DFT results

ZnGa4As4S (R3m) by PBEsol => V/N 22.0 A^3/atom
Rh2PdZn3 (P4/mmm) by r²SCAN => V/N 13.5 A^3/atom
W2CoNi4Cu (P4/mmm) by PBEsol => V/N 11.7 A^3/atom
Zr4AlIn (Amm2) by N12 => V/N 21.1 A^3/atom
Ca5Mg4Y (P4/mmm) by PBEsol => V/N 31.3 A^3/atom
YTi3O6 (R3) by MACE-MPA-0 (machine-learned potential) => V/N 11.4 A^3/atom
Pt7Ag5 (P2/m) by EAM (force field) => V/N 15.3 A^3/atom
YGa2 (P6/mmm) by PBEsol => V/N 20.2 A^3/atom [experiment: volume 21.10 Å³/atom (diffraction)]